Benchmark for C10H20N4O6 (P21/c)

### Volume
| source | value | notes |
|---|---|---|
| r²SCAN+rVV10 | 8.1 Å³/atom | calculated |
| lab | 8.90 Å³/atom | 296 K, diffraction |